Calculated properties

[MACE-MPA-0 (machine-learned potential)] GaAl2BP4 (Pm, No. 6), -2% (001) biaxial strain: volume per atom = 18.1 Å^3/atom
[CHGNet 0.3.0+D3(BJ) (machine-learned potential)] RbZn4As3 (P4/mmm, No. 123), +1.6% [110] uniaxial strain: elastic strain energy = 0.340 meV per atom, uniaxial stress (+ tensile, − compressive) = 0.285 GPa
[HSE06@PBE] In2ClBr, ultrathin sheet: calculated band gap = 3.11 eV
[CHGNet 0.3.0 (machine-learned potential)] AuCu3-type LaPd3: volume per atom = 18.9 Å^3/atom [lab value: volume = 18.98 Å³/atom (diffraction)]
[PBE] FeCo3Pd2 (P3m1, No. 156): magnetization M = 1.37 μ_B/atom
[PBEsol] B1 NbC: mass density = 7.908 g/cm^3, mean nearest-neighbour distance = 2.225 Å, unit cell dimension a = 4.450 Å, average Nb-site bond length (6 nearest neighbors) = 2.225 Å [lab value: density = 7.82 g/cm³ (cubic, theoretical (fully dense)), a = 4.461 Å (γ, fcc (rock-salt))]
[HSEsol] SrHgPI (Pmm2), on the lattice of SrHgPBr: calculated minimum direct energy gap = 1.446 eV
[SevenNet-0 (machine-learned potential)] LaInSb (I41md) (remark: doubtful: it relaxed to a cell whose proportions differ from the given one's by over 8%; without LO-TO splitting): maximum zone-center phonon frequency (no LO-TO splitting) = 107 cm-1
[PBEsol+SOC] Al3PAs2 (Imm2, No. 44), +2% [010] uniaxial strain: effective mass of electrons = 0.32 mₑ
[SCAN] InFeO3 (P63/mmc), -3% biaxial strain in the (0001) plane: magnetization M = 0.97 μ_B/atom
[rev-vdW-DF2] SnGeSe2 (Pmc2_1, No. 26), +2% [100] uniaxial strain: longest Sn bond length in the first coordination shell = 2.829 Å, mean transverse strain ε_trans = -0.774 %
[PBE] delafossite CuAlO2 (R-3m, No. 166): elastic modulus C33 = 528.2 GPa, elastic modulus C44 = 37.95 GPa, Poisson's ratio ν_H in the Hill approximation = 0.297, polycrystalline longitudinal sound velocity = 7.422 km/s, v_t (polycrystal) = 3.990 km/s, Θ_D (elastic) = 610.3 K